Simulation summary

At the DSH level, C6H12N2PdS4 (P-1) (-3% biaxial strain in the (100) plane, other dimensions held) shows a calculated direct band gap of 4.877 eV.
According to N12, monoclinic Pb2CaB2Se6 (C2/m, No. 12) has a calculated direct band gap of 1.054 eV.
At the MS-B86bl level, monoclinic BaIn2O4 (P2_1/m, No. 11) (-0.8% equibiaxial strain in (100)) shows a calculated direct band gap of 2.744 eV. In the lab, unstrained BaIn2O4 (monoclinic, P21/c) shows a band gap of 2.8 eV (powder, diffuse reflectance).
At the PBEsol level, LaSbO4 (I41/a) shows a calculated direct band gap of 2.717 eV.
At the mBEEF level, trigonal SnPt2S4Se2 (P3m1, No. 156) shows a calculated direct band gap of 1.322 eV.
According to PBEsol, monoclinic Ge6SSe2Te3 (C2/m, No. 12) (at 1.5 GPa) (remark: doubtful: the gap is so narrow that the bands may be crossed or inverted) has a calculated direct band gap of 0.021 eV.
According to HSE06, monoclinic K2Hf2O5 (C2/m, No. 12) has a calculated direct band gap of 5.171 eV and a median optical transition energy of 10.78 eV.
According to RS-DDH, rhombohedral LiBrF6 (R-3m, No. 166) has a calculated direct band gap of 6.866 eV.
According to HSE06, tetragonal PbZnS2 (I-42d, No. 122) (remark: doubtful: it relaxed to a cell whose proportions differ from the given one's by over 8%) has a calculated direct band gap of 2.295 eV and a hole effective mass m_h* harmonically averaged over directions of 0.752 m_0.
At the rVV10 level, C7H8Se (P21) shows a calculated direct band gap of 2.919 eV.
According to PBEsol, α-gallium sesquioxide has a calculated direct band gap of 2.926 eV. In the lab, it shows a smallest direct gap of 5.3 eV (α (corundum)).
At the PBEsol level, rhombohedral Li6UO6 (hexalithium uranate) (R-3m, No. 166) (+1% strain applied along the [1-100] axis) shows a calculated direct band gap of 2.200 eV.
At the GW (G₀W₀@r2SCAN) level, a 2D slab of Ge2SeTe (biaxial strain ε_∥ = +0.75%) shows a calculated direct band gap of 1.214 eV.
At the AM05 level, tetragonal BaMoS4 (I4_1/a, No. 88) shows a calculated direct band gap of 1.167 eV.
At the HSE06+D3(BJ) level, orthorhombic SbH3 (antimony(III) hydride) (Ama2, No. 40) shows a calculated direct band gap of 3.702 eV.
According to PBEsol, CsRb3P2Br10 (Pmm2) (on the lattice of CsRb3P2Cl10) has a calculated direct band gap of 2.312 eV.